ZrTe3 (P2_1/m, #11)
functional: r2SCAN+rVV10, from the optical spectrum
ω_p,intra: 3.33 eV

GdCo2B6 (Immm)
functional: r2SCAN
shear modulus: 154 GPa
Young's modulus (Y): 381 GPa

PbTeI6 (R-3)
functional: rev-vdW-DF2
V/N: 41.6 Å^3/atom

TiBr2Cl4 (P1)
functional: r2SCAN+rVV10
theoretical Kane parameter E_p for the transition across the lowest direct bandgap: 1.72 eV

CaOs2Al2B (P4/mmm, #123)
functional: r2SCAN+rVV10
density: 8.29 g/cc
energy relative to competing phases: 39 meV/atom
cohesion energy: 5.94 eV/atom
Fermi-level density of states: 0.41 per eV per atom

perovskite CsCaH3 (Pm-3m)
functional: r2SCAN
ΔE_f: -0.51 eV/atom

LiCl3 (C2/m)
functional: r2SCAN+rVV10
shear modulus: 10.1 GPa
Young's modulus (Y): 26.5 GPa

Y6PtI10 (P-1, #2)
functional: r2SCAN+rVV10
net magnetic moment μ: 0.00 μ_B/atom

K4HgP2 (R-3m, #166)
functional: r2SCAN+rVV10
density: 2.84 g/cc
energy relative to competing phases: -52 meV/atom
cohesion energy: 2.13 eV/atom

BiCrF6 (R-3)
functional: r2SCAN+U
remark: the magnetic order is undecided
maximum local magnetic moment: 2.39 μ_B
saturation magnetisation μ_0M_s: 0.39 T
energy of the lowest non-ferromagnetic order relative to the ferromagnetic state: 0.0 meV per magnetic atom

HgNb3S6 (P-6m2, #187)
functional: PBEsol
net magnetic moment μ: 0.00 μ_B/atom

AgHg2SbF6 (R-3, #148)
functional: r2SCAN+rVV10
net magnetic moment μ: 0.00 μ_B/atom

KAl(SO4)2 (R-3, #148)
functional: r2SCAN
static dielectric constant ε_0: 6.2

Ge2SiO4(BO3) (P2, #3)
functional: r2SCAN+rVV10
net magnetic moment μ: 0.00 μ_B/atom

TaSeCl3 (Cmce)
functional: r2SCAN+rVV10
ΔE_f: -1.34 eV/atom

Li2Ga3SbO8 (R-3m, #166)
functional: r2SCAN
theoretical smallest direct band-gap energy E_g,dir: 3.72 eV

LiNbCl6 (R-3, #148)
functional: HSE06
theoretical VBM–CBM gap: 3.17 eV

CaMnPH (P4/nmm, #129)
functional: HSE06
theoretical smallest direct band-gap energy E_g,dir: 1.59 eV

BaUO2Br6 (P1, #1)
functional: PBEsol
net magnetic moment μ: 0.00 μ_B/atom

Na2O2 (P-6m2, #187)
functional: HSE06
theoretical smallest direct band-gap energy E_g,dir: 3.88 eV

CuSbTe2 (P6_3mc, #186)
functional: a calculation of effective masses (r2SCAN on HSE06's structure, without spin-orbit coupling)
hole effective mass in the lightest direction: 0.598 m0
hole effective mass in the heaviest direction: 0.779 m0
VB1–VB2 splitting at the VBM: 0.25 eV

PtPoTe (P-3m1)
functional: r2SCAN+rVV10
lowest plasma frequency ω_p along any direction: 4.22 eV
largest principal plasma frequency: 4.63 eV
root mean square Fermi velocity: 6.76 10⁵ m/s
resistivity–mean free path product: 17.7 10⁻¹⁶ Ω m²
ρλ along the best axis: 17.1 10⁻¹⁶ Ω m²
resistivity–mean free path product along the least favorable axis: 19.0 10⁻¹⁶ Ω m²

Rb2InSn3O8 (R-3m)
functional: r2SCAN
ρ(300 K) for 8 nm × 8 nm wire from r2SCAN: 70.4 μΩ·cm

LuSF (Pnma, #62)
functional: r2SCAN
V/N: 15.9 Å^3/atom
expt.: LuSF (R-3m): volume 18.72 Å³/atom (diffraction)